Simulation summary

Task: estimate the HSE06 hybrid DFT result for RbPbF3 (space group R-3).
Answer: formation energy from the elements -2.55 eV per atom

Q: What does HSE06 hybrid DFT give for cubic Li2MgSi (space group F-43m)?
A: The calculated Eg (direct) is 2.58 eV.

Task: estimate the r2SCAN meta-GGA result for monoclinic Li4Ni3O6 (space group C2/m).
Answer: magnetic moment per atom 0.00 μ_B/atom

Q: What does r2SCAN meta-GGA give for Mn3O4 (space group I41/amd)?
A: The calculated VBM–CBM gap is 1.17 eV.

Task: estimate the PBEsol+U+V (U and V by linear response) result for MnV5O6 (space group Pmmm) (element: V).
Answer: largest atomic magnetic moment from PBEsol+U+V 4.21 Bohr magnetons

Q: What does r2SCAN+U give for orthorhombic potassium ferrite (KFeO2) (space group Pbca)?
A: The mass per unit volume is 3.37 g cm⁻³ and the ΔE vs. competing phases is -57 meV per atom.

Task: estimate the r2SCAN meta-GGA result for monoclinic RuO2F (space group C2/c).
Answer: mass per unit volume 5.41 g cm⁻³, ΔE vs. competing phases 79 meV per atom and cohesive energy Ec 4.45 eV per atom

Task: estimate the r2SCAN+D4 result for triclinic Si2NCl7 (space group P1).
Answer: magnetic moment per atom 0.00 μ_B/atom

Q: What does r2SCAN+U fit to orders, mean field give for TiV2O4 (space group Fd-3m) (transition: Néel)?
A: The T_N^MF (total-energy mapping) is 398 K.

Task: estimate the HSE06 hybrid DFT result for LiSrF3 (space group Pnma).
Answer: calculated VBM–CBM gap 10.08 eV

Task: estimate the r2SCAN+rVV10 result for tetragonal LiRu2CuAs2 (space group P4mm) (NM calculation).
Answer: atomic volume 15.2 Å³ per atom

Task: estimate the r2SCAN meta-GGA result for tetragonal Nb2Be2Zn (space group P4/mbm).
Answer: mass per unit volume 6.79 g cm⁻³, ΔE vs. competing phases 58 meV per atom, cohesive energy Ec 4.55 eV per atom and N(EF) 0.49 per eV per atom

Task: estimate the r2SCAN+rVV10 result for RbK2GaBi2 (space group Ibam).
Answer: formation energy from the elements -0.42 eV per atom

Q: What does r2SCAN+U+rVV10 give for monoclinic ZnMoCl4 (space group C2/m)?
A: The formation energy from the elements is -1.14 eV per atom.

Task: estimate the G₀W₀@r2SCAN result for rhombohedral aluminum metaphosphate (AlP3O9) (space group R32) (start: r²SCAN).
Answer: smallest direct quasiparticle gap from G0W0 on top of r2SCAN 10.10 eV and ΔEg (direct minus fundamental, G0W0 from r²SCAN) 0.00 eV

Q: What does r2SCAN0 give for theta-aluminum oxide?
A: The atomic volume is 9.2 Å³ per atom.
As measured, it has a volume of 9.37 Å³/atom (diffraction).

Task: estimate the HSE06 hybrid DFT result for orthorhombic hafnium nitride bromide (HfNBr) (space group Pmmn).
Answer: magnetic moment per atom 0.00 μ_B/atom

Task: estimate the r2SCAN meta-GGA result for SrYMn2O6 (space group P21/m).
Answer: maximum local magnetic moment 2.99 Bohr magnetons, magnetization 0.74 T, absolute spin polarisation at the Fermi level 100 % and magnetic energy difference ΔE = E_other − EFM (lowest-energy other order) 17.4 meV per magnetic atom

Q: What does HSEsol give for orthorhombic zinc diphosphide (ZnP2) (space group Pna21)?
A: The calculated Eg (direct) is 2.50 eV, the mass per unit volume is 3.63 g cm⁻³ and the ΔE vs. competing phases is -104 meV per atom.
As measured, ZnP2 (P43212) has a smallest direct gap of 2.46 eV (at an unstated temperature). As measured, ZnP2 (phase not stated) has a density of 3.51 g/cm³.

Task: estimate the r2SCAN meta-GGA result for RbK3Pt2C4 (space group P63mc).
Answer: mass per unit volume 4.38 g cm⁻³, ΔE vs. competing phases 32 meV per atom and cohesive energy Ec 4.66 eV per atom

Q: What does r2SCAN+rVV10 give for orthorhombic RbMgRhI6 (space group Imma)?
A: The atomic volume is 40.9 Å³ per atom.

Task: estimate the r2SCAN meta-GGA result for NbRu2Be (space group Fm-3m).
Answer: mass per unit volume 9.34 g cm⁻³, cohesive energy Ec 6.05 eV per atom and N(EF) 0.69 per eV per atom

Task: estimate the r2SCAN meta-GGA result for rhombohedral Li4ZnF6 (space group R3).
Answer: magnetic moment per atom 0.00 μ_B/atom

Q: What does r2SCAN meta-GGA give for tetragonal PrCoGe (space group P4/nmm)?
A: The atomic volume is 20.5 Å³ per atom.
In experiments on PrCoGe (P4/nmm), the volume is 19.67 Å³/atom (diffraction).

Q: What does r2SCAN+rVV10 give for tetragonal ordered Cs0.5Na0.5MnP (space group P4mm)?
A: The magnetic moment per atom is 0.00 μ_B/atom.

Q: What does r2SCAN meta-GGA give for monoclinic iron(II) molybdate (FeMoO4) (space group P2/c)?
A: The mass per unit volume is 4.96 g cm⁻³, the ΔE vs. competing phases is 57 meV per atom, the cohesive energy Ec is 5.49 eV per atom and the N(EF) is 0.26 per eV per atom.
Experiment gives FeMoO4 (β (MnMoO4 type, monoclinic), C2/m) a density of 4.368 g/cm³ (X-ray density).

Task: estimate the r2SCAN meta-GGA result for Sm5Mg12Ru4Cd3 (space group Cmmm) (remark: 4f moments left out).
Answer: magnetic moment per atom 0.00 μ_B/atom

Q: What does r2SCAN meta-GGA give for tetragonal Ta2CoOsIr4 (space group P4/mmm)?
A: The modulus of rigidity is 182.3 GPa and the modulus of elasticity is 459 GPa.

Task: estimate the r2SCAN meta-GGA result for triclinic iron(III) oxide (Fe2O3) (space group P-1).
Answer: maximum local magnetic moment 3.81 Bohr magnetons, magnetization 0.00 T and magnetic energy difference ΔE = E_other − EFM (lowest-energy other order) -287 meV per magnetic atom
When Fe2O3 (hematite, R-3c) is measured, the ordered moment is 4.9 μB (for Fe, bulk). When Fe2O3 (γ (maghemite)) is measured, the saturation magnetisation is 0.52 T (saturation).

Q: What does r2SCANh give for rhombohedral Ca2LaH7 (space group R3m)?
A: The calculated VBM–CBM gap is 1.35 eV.

Task: estimate the r2SCAN+rVV10 result for hexagonal LiScCrSe3 (space group P6322).
Answer: maximum local magnetic moment 3.61 Bohr magnetons, magnetization 0.39 T, absolute spin polarisation at the Fermi level 74 % and magnetic energy difference ΔE = E_other − EFM (lowest-energy other order) 62 meV per magnetic atom

Task: estimate the DFT (PBE) result for rhombohedral Cs2NaTiF6 (space group R-3m).
Answer: atomic volume 18.5 Å³ per atom
As measured, Cs2NaTiF6 (P-3m1) has a volume of 17.47 Å³/atom (diffraction).